First-principles data

When In2AlAs3 in I-4m2 is calculated with PET-OMAD-S+D3(BJ) (machine-learned potential), the volume is 25.5 Å³/atom.
We ran PBE on TeSO6 in R-3, rhombohedral and found that its volume is 10.3 Å³/atom.
We ran rev-vdW-DF2 on MoSnSe4 in P3m1, trigonal and found that its volume is 23.4 Å³/atom.
We ran PBE on Ti2ZrN3 in I4/mmm, tetragonal and found that its volume is 10.6 Å³/atom.
When Ru6LaLuSi4 in P6/mmm, hexagonal (pressure: 3 GPa) is calculated with PET-OMAD-S (machine-learned potential), the volume is 15.6 Å³/atom.
We ran SevenNet-l3i5 (machine-learned potential) on Co4ZrSrGe4 in C2/m, monoclinic (+0.75% (010) biaxial strain) and found that its volume is 16.0 Å³/atom.
We ran PBEsol on Li4Au2SnPb in R3m and found that its volume is 17.6 Å³/atom.
When NdCoAl in Pnma is calculated with PBE, the volume is 19.2 Å³/atom.
When NbLiO3 in P21/c, monoclinic ([010] axis strained uniaxially by -1.5%) is calculated with PBEsol, the volume is 11.9 Å³/atom. When unstrained NbLiO3 (R3c) is measured, the volume is 10.55 Å³/atom (diffraction).
When InLiTe2 in R3m, rhombohedral is calculated with PET-OMat-S+D3(BJ) (machine-learned potential), the volume is 31.7 Å³/atom.
When GeSc2S2Te2 in I-4m2, tetragonal is calculated with SevenNet-0 (machine-learned potential), the volume is 24.9 Å³/atom.
When NbNaO3 in R3m, rhombohedral (+2.4% (0001) biaxial strain) is calculated with PBE, the volume is 13.2 Å³/atom. Experiment gives unstrained NbNaO3 (Pbcm) a volume of 11.89 Å³/atom (diffraction).
When CsCl-type LiAu in Pm-3m is calculated with PBE, the volume is 15.5 Å³/atom.
When Pb in Im-3m is calculated with PET-OMat-S (machine-learned potential), the volume is 31.6 Å³/atom. In experiments on Pb (Fm-3m), the volume is 30.33 Å³/atom (diffraction).
We ran SevenNet-0 (machine-learned potential) on ZrSi3O8 in C2/m and found that its volume is 9.2 Å³/atom.
When TaZr3C4 in P-6m2 is calculated with PBE, the volume is 14.7 Å³/atom.
When CoRu7 in P4/mmm, tetragonal ([001] axis strained uniaxially by +1.6%) is calculated with SevenNet-l3i5 (machine-learned potential), the volume is 13.7 Å³/atom.
When WZ InP is calculated with PBE+D3(BJ), the volume is 25.6 Å³/atom. Experimentally, InP (F-43m) has a volume of 25.41 Å³/atom (diffraction).
We ran PBE+D3(BJ) on Sn2ZnMgO6 in R3, rhombohedral and found that its volume is 11.8 Å³/atom.
When Ti5CN4 in Immm, orthorhombic ([001] axis strained uniaxially by -2.4%) is calculated with CHGNet 0.3.0 (machine-learned potential), the volume is 9.6 Å³/atom.
When ThCr2Si2-type ScCo2Si2 is calculated with MACE-MPA-0 (machine-learned potential), the volume is 13.7 Å³/atom.
When WMo7 in P2/m (-1.2% biaxial strain in the (100) plane) is calculated with PET-MAD-S 1.6 (machine-learned potential), the volume is 15.6 Å³/atom.
We ran PBEsol on InFe2O4 in R-3m, rhombohedral (-3% (0001) biaxial strain) and found that its volume is 11.5 Å³/atom.
When AgTi in Pm-3m, cubic is calculated with EAM (force field), the volume is 17.9 Å³/atom. Measurements on AgTi (P4/mmm) find a volume of 17.17 Å³/atom (diffraction).
We ran r²SCAN on CoRhRuTa in Pmmm, orthorhombic (pressure: 7.5 GPa) and found that its volume is 13.3 Å³/atom.
When CuPt-ordered In2PAs in R3m (+2% biaxial strain in the (0001) plane) is calculated with PET-OMat-S (machine-learned potential), the volume is 28.9 Å³/atom.
When gamma-Mg2SiO4 is calculated with rigid-ion Morse (force field), the volume is 9.7 Å³/atom. As measured, it has a volume of 9.36 Å³/atom (diffraction).
When MgZnSi2N4 in Pc (at 10 GPa) is calculated with r²SCAN+rVV10, the volume is 9.9 Å³/atom.
We ran revPBE+D3(BJ) on ordered Ge0.5Si0.5O2 in Cmmm, orthorhombic ([100] axis strained uniaxially by -0.8%) and found that its volume is 8.6 Å³/atom.
We ran LDA on VSi in Cmmm and found that its volume is 12.3 Å³/atom.
We ran PBEsol on D03 Fe3Ga in Fm-3m (spins ferromagnetic) and found that its volume is 11.4 Å³/atom. In experiments on Fe3Ga (Pm-3m), the volume is 12.67 Å³/atom (diffraction).
When Pb4SSe2Te in Pm, monoclinic is calculated with rev-vdW-DF2, the volume is 30.4 Å³/atom.